Formula & Space group & measured & Theory & Result \\
\hline
Ba4 Fe3 O10 & Cmce & - & r2SCAN+U & average Bader volume of Ba 22.7 Å3; average Bader volume of Fe 6.8 Å3; average Bader volume of O 13.1 Å3 \\
Sc5SiTe5 & C2/m & - & r2SCAN+rVV10 & worst-axis ρ$_{0λ}$ 44.6 ×10⁻¹⁶ Ω m² \\
Ag1 Ba2 In2 & C2/m & - & r2SCAN meta-GGA & elastic constant C$_{44}$ 17.9 GPa; elastic constant C$_{55}$ 12.2 GPa; elastic constant C$_{66}$ 23.9 GPa; elastic constant C$_{15}$ 1.2 GPa; elastic constant C$_{25}$ 3.3 GPa; elastic constant C$_{35}$ -6.5 GPa \\
I6 Li2 Pu1 Rb1 & R3 & - & r2SCAN+rVV10 & m$_{e}$* 49.00 m₀ \\
C$_{18}$H$_{20}$Li$_{2}$O$_{12}$ & P$\bar{1}$ & - & r2SCAN+rVV10 & effective mass of holes at an angle of 12° to [1$\bar{1}$0] 0.79 m₀; effective mass of holes at an angle of 10° to [110] 1.9 m₀ \\
K5RhO4F2 & Amm2 & - & HSE06 hybrid DFT & computed lowest direct bandgap 2.64 eV; computed band gap with SOC 2.58 eV \\
Ag3 Gd2 Rb1 Te5 & Cmcm & - & r2SCAN+rVV10 & mean net atomic charge of Rb from Bader analysis 0.80 e; mean net atomic charge of Ag from Bader analysis 0.10 e; mean net atomic charge of Gd from Bader analysis 1.74 e; mean net atomic charge of Te from Bader analysis -0.92 e \\
Hf1 Pd1 Zr2 & P4/mmm & - & r2SCAN meta-GGA & number of electrons outside the atoms per formula unit 0.17 \\
Fr1 Li1 Mg1 Se2 & I$\bar{4}$m2 & - & r2SCAN+rVV10 & highest Mg NQR frequency 1.11 MHz; principal EFG component V$_{zz}$ at the Se site 5.98 ×10²¹ V/m²; η$_{Q}$(Se) 0.74 \\
C$_{10}$H$_{14}$Br$_{2}$ClN & P$\bar{1}$ & - & r2SCAN+rVV10 & hole mass along the a-axis 1.5 m₀; m$_{h}$* (7° from b*) 20 m₀; hole effective mass m$_{h}$* at 9° from [001] 48 m₀ \\
As3 Si1 Zn2 & Imm2 & - & r2SCAN meta-GGA & elastic constant C$_{44}$ 51.1 GPa; elastic constant C$_{55}$ 52.8 GPa; elastic constant C$_{66}$ 20.6 GPa \\
Hg1 S4 Sb2 & C2/m & - & HSE06 hybrid DFT & computed E$_{gap}$ 1.8 eV \\
H1 Lu1 S2 & Cmc2$_{1}$ & - & r2SCAN+rVV10 shifted to the HSE06 gap & long-wavelength refractive index 2.15; electronic contribution to the dielectric constant 4.62; index of refraction n for 589 nm light 2.24; long-wavelength Δn 0.149; birefringence value (Δn) at λ = 589 nm 0.192; Abbe number (ν$_{d}$) 17 \\
Al5 Mn2 Zr1 & I4/mmm & - & r2SCAN meta-GGA & bulk modulus 100 GPa \\
Ce1 Nb1 O5 Tl1 & C2/c & - & r2SCAN meta-GGA & hull distance 101 meV atom⁻¹; E$_{coh}$ 6.08 eV atom⁻¹; mass density 5.87 g/cm³; E$_{form}$ (SOC) -2.725 eV atom⁻¹ \\
C$_{4}$H$_{20}$I$_{8}$N$_{2}$O$_{4}$Sb$_{2}$ & P2$_{1}$/c & - & r2SCAN+rVV10 & nitrogen 2p occupation number per atom 3.4; occupied N 2p band centre relative to the VBM -8.38 eV; hydrogen 1s occupation number per atom 0.5; occupied H 1s band centre relative to the VBM -7.37 eV; antimony 5s occupation number per atom 2.0; occupied Sb 5s band centre relative to the VBM -8.43 eV \\
IrSi2 & Fm-3m & - & r2SCAN meta-GGA & average Bader volume of Ir 23.3 Å3; average Bader volume of Si 11.2 Å3 \\
Cl6 Cs1 Cu1 Pu1 & C2 & - & r2SCAN+U+rVV10 & average Bader volume of Cs 37.5 Å3; average Bader volume of Cu 14.4 Å3; average Bader volume of Pu 18.1 Å3; average Bader volume of Cl 32.5 Å3 \\
iron platinum & C2/m & FePt (P4/mmm): bulk modulus 208.1 GPa (293 K, electromagnetic acoustic resonance) & r2SCAN meta-GGA & relative change in magnetic moment per unit volumetric strain, (dM/M)/(dV/V) 0.52; B 193 GPa \\
La1 Mg6 Sc1 & P4/mmm & - & r2SCAN meta-GGA & bulk modulus 41 GPa \\
Co3 O16 P4 & P2$_{1}$/c & - & r2SCAN+U & average Bader volume of Co 8.1 Å3; average Bader volume of P 2.8 Å3; average Bader volume of O 16.0 Å3 \\
Sc2HfZn2 & Cmcm & - & r2SCAN meta-GGA & average interband ε₂ between 800 and 2500 nm 27 \\
Mg1 Mn1 Zr2 & P4/mmm & - & r2SCAN meta-GGA & Re ε$_{r}$ at 633 nm wavelength -2.4; imaginary dielectric function ε$_{2}$(633 nm) 23 \\
Rh2 Si2 Y1 & I4/mmm & - & r2SCAN meta-GGA & ε$_{2}$^inter(3 eV) 9.7; ε$_{2}$^inter(5 eV) 6.9 \\
Mg4 Sc1 Zn7 & P3m1 & - & r2SCAN meta-GGA & Drude plasma frequency 4.10 eV; rms electron group velocity at E$_{F}$ 5.57 ×10⁵ m/s; interconnect figure of merit ρλ 17.4 ×10⁻¹⁶ Ω m²; minimum plasma frequency 3.87 eV; max. plasma freq. 4.21 eV; ρλ product along the best axis 16.5 ×10⁻¹⁶ Ω m² \\
KBiMgBr6 & P312 & - & r2SCAN shifted to the HSE06 gap+SOC & direct absorption onset at α = 1 μm⁻¹ 3.13 eV; computed optical absorption onset relative to E$_{g}$ 0.02 eV; direct absorption onset at α = 10 μm⁻¹ 3.29 eV; coefficient of direct absorption for 589 nm light 0.00 per μm; ideal solar cell efficiency for a 0.5 μm thick absorber with direct absorption only 3.2 % \\
Cl10 Cs3 O1 Re2 & I4/mmm & - & r2SCAN+rVV10 & net magnetic moment μ 0.0 μB/atom \\
Sr2GaSbP & P21/m & - & r2SCAN+rVV10 & reflectance at 450 nm 33 %; reflectance at 550 nm 30 %; reflectance at 633 nm 31 %; reflectance at 650 nm 32 % \\
Ag3 O12 Pd4 Sr1 & Im$\bar{3}$ & - & r2SCAN meta-GGA & mean atomic volume 11 Å³/atom \\
Ba2 O8 Os1 Pa1 & P$\bar{1}$ & - & r2SCAN meta-GGA & hull distance 79 meV atom⁻¹; E$_{coh}$ 6.06 eV atom⁻¹; mass density 6.11 g/cm³; E$_{form}$ (SOC) -2.626 eV atom⁻¹ \\
BaLa3Al2 & Pmc21 & - & r2SCAN meta-GGA & ε$_{2}$^inter(3 eV) 9.0; ε$_{2}$^inter(5 eV) 5.2 \\
Ce1 Cl2 La1 Si1 & P3m1 & - & r2SCAN+rVV10 & heat of formation -1.8 eV atom⁻¹ \\